Simulation summary

When Fe6AlGe [P4/mmm] is calculated with DFT-PBEsol, the elastic stiffness c13 is 176.0 GPa, the elastic stiffness c33 is 249.6 GPa, the elastic stiffness c44 is 135.8 GPa, the highest spin moment of any atom is 2.317 μ_B, the ν<sub>H</sub> is 0.325 and the longitudinal wave velocity of the polycrystalline aggregate is 6.277 km/s.
We ran DFT-PBEsol on BeZn3S4 [I-42m] and found that its elastic stiffness c13 is 65.88 GPa, its elastic stiffness c33 is 116.8 GPa, its elastic stiffness c44 is 54.38 GPa, its ν<sub>H</sub> is 0.291, its longitudinal wave velocity of the polycrystalline aggregate is 5.942 km/s and its transverse acoustic velocity v<sub>T</sub> in polycrystalline form is 3.228 km/s.
In experiments on AgInTe2 (I-42d), the transverse speed of sound is 1.5 km/s (at room temperature, by ultrasonic pulse-echo, on a polycrystal). In experiments on AgInTe2 (diamond-like, I-42d), the longitudinal speed of sound is 3.159 km/s (ceramic, ultrasonic resonance interference). We ran DFT-PBEsol on AgInTe2 [R3m] and found that its elastic stiffness c13 is 27.99 GPa, its elastic stiffness c33 is 63.09 GPa, its elastic stiffness c44 is 9.78 GPa, its ν<sub>H</sub> is 0.386, its longitudinal wave velocity of the polycrystalline aggregate is 3.080 km/s and its transverse acoustic velocity v<sub>T</sub> in polycrystalline form is 1.329 km/s.
When Sc<sub>2</sub>ZnGa [P4/mmm, no. 123] is calculated with SG4, the elastic stiffness c13 is 70.74 GPa, the elastic stiffness c33 is 113.5 GPa, the elastic stiffness c44 is 82.93 GPa, the ν<sub>H</sub> is 0.259, the longitudinal wave velocity of the polycrystalline aggregate is 5.400 km/s and the transverse acoustic velocity v<sub>T</sub> in polycrystalline form is 3.079 km/s.
We ran DFT-HSE06 on MoIr<sub>2</sub>Cu [P4/mmm, no. 123] and found that its elastic stiffness c13 is 205.6 GPa, its elastic stiffness c33 is 342.2 GPa, its elastic stiffness c44 is 160.4 GPa, its ν<sub>H</sub> is 0.288, its longitudinal wave velocity of the polycrystalline aggregate is 5.256 km/s and its transverse acoustic velocity v<sub>T</sub> in polycrystalline form is 2.869 km/s.
When Na2ScO6I [R-3] is calculated with SOGGA, the elastic stiffness c13 is 75.79 GPa, the elastic stiffness c33 is 208.6 GPa, the elastic stiffness c44 is 53.53 GPa, the ν<sub>H</sub> is 0.280, the longitudinal wave velocity of the polycrystalline aggregate is 6.928 km/s and the transverse acoustic velocity v<sub>T</sub> in polycrystalline form is 3.833 km/s.
We ran DFT-PBEsol on In2Al2P3Sb [R3m] and found that its elastic stiffness c13 is 36.85 GPa, its elastic stiffness c33 is 128.3 GPa, its elastic stiffness c44 is 28.55 GPa, its ν<sub>H</sub> is 0.285, its calculated Vickers hardness (empirical relation) is 5.029 GPa and its longitudinal wave velocity of the polycrystalline aggregate is 5.166 km/s.
We ran DFT-PBEsol on Mg<sub>6</sub>CdO<sub>7</sub> [I4/mmm, no. 139] and found that its elastic stiffness c13 is 95.87 GPa, its elastic stiffness c33 is 261.2 GPa, its elastic stiffness c44 is 108.4 GPa, its ν<sub>H</sub> is 0.236, its longitudinal wave velocity of the polycrystalline aggregate is 8.120 km/s and its transverse acoustic velocity v<sub>T</sub> in polycrystalline form is 4.774 km/s.